We ran r²SCAN on InAl2P2Sb [#44] and found that its average volume per atom is 25 A^3/atom.

When B1 aluminum phosphide is calculated with PBEsol, the average volume per atom is 16 A^3/atom.

When AsSCl [P3m1] is calculated with rVV10, the average volume per atom is 23 A^3/atom.

We ran SevenNet-0 (machine-learned potential) on Cu4ICl3 [#215] and found that its average volume per atom is 22 A^3/atom.

When TiNbSi4 [#22] is calculated with PBEsol, the average volume per atom is 14 A^3/atom.

We ran HSE06 on LaPtSi2 [Cmcm] and found that its average volume per atom is 19 A^3/atom.

When Ta3V3RhNi [#146] is calculated with r²SCAN, the average volume per atom is 15 A^3/atom.

We ran PET-OMat-S+D3(BJ) (machine-learned potential) on BaPb2Br3I3 [#174] and found that its average volume per atom is 33 A^3/atom.

When Ga8N2AsP3Sb2 [#5] is calculated with PBEsol, the average volume per atom is 19 A^3/atom.

When Mn2TiS4 [C2/m] is calculated with PBEsol, the average volume per atom is 15 A^3/atom.

We ran PBEsol on Sc7SnGeTe2 [#8] and found that its average volume per atom is 23 A^3/atom.

We ran PBEsol on Hf4Zr4CN [C2/m] and found that its average volume per atom is 18 A^3/atom.

We ran r²SCAN+rVV10 on La3Rh2AgIn3 [P-62m] and found that its average volume per atom is 24 A^3/atom.

We ran PBEsol on TaMoSi [#46] and found that its average volume per atom is 15 A^3/atom.

When Ga2S2Te [#166] is calculated with LDA, the average volume per atom is 21 A^3/atom.

We ran HSE06 on La2Pd2Si3Ge [#38] and found that its average volume per atom is 20 A^3/atom.

When MnRhTe [#216] is calculated with PET-OMat-S (machine-learned potential), the average volume per atom is 20 A^3/atom.

We ran CHGNet 0.3.0 (machine-learned potential) on GdHg [#221] and found that its average volume per atom is 27 A^3/atom. Experimentally, GdHg (Pm-3m) has a volume of 25.72 Å³/atom (diffraction).

When Ag2HgSI2 [#36] is calculated with PET-OMAD-S (machine-learned potential), the average volume per atom is 30 A^3/atom. In the lab, it shows a volume of 30.60 Å³/atom (diffraction).

We ran r²SCAN on NbAu8 [#139] and found that its average volume per atom is 18 A^3/atom.

We ran r²SCAN on AuAlS2 [#166] and found that its average volume per atom is 19 A^3/atom.

When MnPd2Au3Ni6 [#25] is calculated with MACE-MPA-0 (machine-learned potential), the average volume per atom is 14 A^3/atom.

When Rb2KRhF6 [Fm-3m] is calculated with r²SCAN, the average volume per atom is 18 A^3/atom. Measurements on Rb2KRhF6 (Fm-3m) find a volume of 17.48 Å³/atom (diffraction).

We ran PBEsol on Na2ScO6I [#148] and found that its average volume per atom is 12 A^3/atom.